{"formula": "SrKTlO2", "sg": "C2/m", "xc": "vdW-DF-C09", "volume [Å3/atom]": 21}
{"formula": "HfSiO4", "sg": "I41/amd", "case": "-1% biaxial strain in the (100) plane", "xc": "r²SCAN", "volume [Å3/atom]": 11, "experiment": "unstrained HfSiO4 (I41/amd): volume = 10.73 Å³/atom (diffraction)"}